{"formula": "beta-LuAlB4", "xc": "time-dependent LDA", "main peak of electron energy loss by TDDFT [eV]": 21.2}
{"formula": "chalcopyrite AgGaSe2", "sg": "I-42d", "xc": "r²SCAN+rVV10 with independent particles and HSE06's gap", "electronic permittivity by independent particles": 7.22, "spread of the onset of absorption between polarisations [eV]": 0.27, "limiting solar efficiency of a film 500 nm thick [%]": 28.1, "absorption coefficient at 589 nm [per μm]": 4.88, "experimental value": "electronic permittivity = 6.8 (chalcopyrite)"}
{"formula": "K3PdCl5", "sg": "No. 62", "xc": "r²SCAN+rVV10", "volume [Å³/atom]": 28.7}
{"formula": "I-gold(I) bromide", "sg": "No. 141", "xc": "r²SCAN+D4", "volume [Å³/atom]": 28.4, "experimental value": "volume = 27.85 Å³/atom (diffraction)"}
{"formula": "GaAsP2O8", "sg": "No. 1", "xc": "DFT (r2SCAN)", "magnetic moment [μB/atom]": 0.00}
{"formula": "NaZnAs", "sg": "No. 29", "case": "start: r²SCAN", "xc": "G₀W₀@r²SCAN", "least direct gap by G0W0 from r2SCAN [eV]": 1.57, "excess of the least direct gap over the band gap by G0W0 from r2SCAN [eV]": 0.00}
{"formula": "KH", "sg": "Fm-3m", "xc": "the Bethe-Salpeter equation (on r²SCAN's bands)", "binding energy of the lowest singlet exciton by the Bethe-Salpeter equation [eV]": 1.002, "height of the first bright exciton above the lowest singlet [meV]": 0.000, "total oscillator strength of the first bright exciton [per nm³]": 11.51, "height of the lowest singlet exciton above the lowest triplet [meV]": 409.3}
{"formula": "YTeSe", "sg": "No. 71", "xc": "r²SCAN+rVV10", "width of the clear window above the lowest plasmon [eV]": 0.00, "width of the hyperbolic range of photon energy [eV]": 1.90, "chroma C*": 17, "lightness L*": 66, "redness a*": 4, "yellowness b*": 17}
{"formula": "Au4Tl3", "sg": "No. 166", "xc": "DFT-PBEsol", "rise of pressure for each kelvin at fixed volume and 300 K by PBEsol [MPa/K]": 4.28}
{"formula": "Li4ZnN2", "sg": "No. 71", "xc": "optB86b-vdW", "magnetic moment [μB/atom]": 0.00}
{"formula": "Hf5O7F6", "sg": "No. 51", "xc": "hybrid DFT (HSE06)", "formation energy [eV/atom]": -3.74}
{"formula": "Rb4WO5", "sg": "C2", "xc": "DFT (r2SCAN)", "formation energy [eV/atom]": -2.06}